Simulation summary

Mo [Fm-3m]; EAM (force field) (remark: doubtful: the cell is unstable against strain in DFT); polycrystalline P-wave velocity 4.747 km s⁻¹; transverse wave speed cT in a polycrystalline solid 2.421 km s⁻¹; elastic Debye temperature θD 311.2 K; vs lab value: Mo (Im-3m): longitudinal speed of sound = 6475 m/s (293 K), transverse speed of sound = 3.4 km/s (293 K), Debye temperature = 380 K (approximate value)
GeZrO3 [Pm-3m]; MACE-MPA-0 (machine-learned potential); polycrystalline P-wave velocity 6.526 km s⁻¹; transverse wave speed cT in a polycrystalline solid 2.845 km s⁻¹; elastic Debye temperature θD 393.6 K
rock-salt TiN [Fm-3m]; PET-MAD-S 1.6 (machine-learned potential); polycrystalline P-wave velocity 9.208 km s⁻¹; transverse wave speed cT in a polycrystalline solid 5.334 km s⁻¹; elastic Debye temperature θD 831.1 K; vs lab value: longitudinal speed of sound = 9.4 km/s (Brillouin scattering), transverse speed of sound = 5.72 km/s (Brillouin scattering), Debye temperature = 636 K (B1, calorimetric, computed per mole of metal atoms, not per mole of all atoms, low-temperature specific heat)
GaAs [Pa-3], in the unit cell of InAs; PET-OMat-S+D3(BJ) (machine-learned potential); polycrystalline P-wave velocity 3.529 km s⁻¹; transverse wave speed cT in a polycrystalline solid 2.474 km s⁻¹; elastic Debye temperature θD 270.6 K; vs lab value: unstrained GaAs (F-43m): longitudinal speed of sound = 5.2 km/s (293 K), transverse speed of sound = 3.35 km/s (300 K), Debye temperature = 356 K (210 K, calorimetric)
Al4P3As [Amm2]; LDA; polycrystalline P-wave velocity 7.277 km s⁻¹; transverse wave speed cT in a polycrystalline solid 4.053 km s⁻¹; elastic Debye temperature θD 489.3 K
MgCd2 [Fd-3m], in the unit cell of MgZn2; PET-OMAD-S (machine-learned potential); polycrystalline P-wave velocity 6.002 km s⁻¹; transverse wave speed cT in a polycrystalline solid 2.833 km s⁻¹; elastic Debye temperature θD 377.6 K
Ta [Im-3m]; SevenNet-l3i5 (machine-learned potential); polycrystalline P-wave velocity 3.706 km s⁻¹; transverse wave speed cT in a polycrystalline solid 1.140 km s⁻¹; elastic Debye temperature θD 146.7 K; vs lab value: longitudinal speed of sound = 4.158 km/s (cubic, 0 K), transverse speed of sound = 2 km/s (293 K), Debye temperature = 230 K (approximate value)
Pt7Li [Fm-3m], in the unit cell of Pt7Cu; PET-OMat-S (machine-learned potential); polycrystalline P-wave velocity 3.965 km s⁻¹; transverse wave speed cT in a polycrystalline solid 1.909 km s⁻¹; elastic Debye temperature θD 258.1 K
LiMgNdHg [F-43m]; PET-OMat-S (machine-learned potential) (remark: not the ground state); polycrystalline P-wave velocity 2.834 km s⁻¹; transverse wave speed cT in a polycrystalline solid 1.219 km s⁻¹; elastic Debye temperature θD 141.6 K
Heusler MnFe2Al [Fm-3m]; MACE-MPA-0 (machine-learned potential); polycrystalline P-wave velocity 6.518 km s⁻¹; transverse wave speed cT in a polycrystalline solid 3.549 km s⁻¹; elastic Debye temperature θD 520.1 K
cubic CsHgCl3; PET-OMat-S (machine-learned potential); polycrystalline P-wave velocity 2.990 km s⁻¹; transverse wave speed cT in a polycrystalline solid 1.520 km s⁻¹; elastic Debye temperature θD 160.7 K
Fe [Fm-3m]; SevenNet-l3i5 (machine-learned potential); polycrystalline P-wave velocity 4.970 km s⁻¹; transverse wave speed cT in a polycrystalline solid 2.813 km s⁻¹; elastic Debye temperature θD 423.3 K; vs lab value: Fe (Im-3m): longitudinal speed of sound = 5960 m/s; Fe (phase not stated): transverse speed of sound = 3240 m/s, or 3.24 km/s (polycrystal, 293 K, isotropic, unbounded solid); Fe (α, Im-3m): Debye temperature = 470 K
cubic HfO2; PBE; polycrystalline P-wave velocity 6.132 km s⁻¹; transverse wave speed cT in a polycrystalline solid 3.248 km s⁻¹; elastic Debye temperature θD 487.9 K; vs lab value: HfO2 (P21/c): Debye temperature = 484 K (polycrystal, from elastic constants, from sonic-resonance elastic moduli)
B2 CoAl [Pm-3m]; EAM (force field); polycrystalline P-wave velocity 6.772 km s⁻¹; transverse wave speed cT in a polycrystalline solid 4.043 km s⁻¹; elastic Debye temperature θD 600.2 K; vs lab value: Debye temperature = 630 K (calorimetric, adiabatic low-temperature calorimetry)
Ti3TlN [Pm-3m]; PET-OMat-S (machine-learned potential); polycrystalline P-wave velocity 4.816 km s⁻¹; transverse wave speed cT in a polycrystalline solid 2.143 km s⁻¹; elastic Debye temperature θD 292.2 K
half-Heusler YPtBi; r²SCAN; polycrystalline P-wave velocity 3.812 km s⁻¹; transverse wave speed cT in a polycrystalline solid 2.056 km s⁻¹; elastic Debye temperature θD 233.3 K; vs lab value: Debye temperature = 222 K (single crystal, calorimetric, relaxation calorimetry)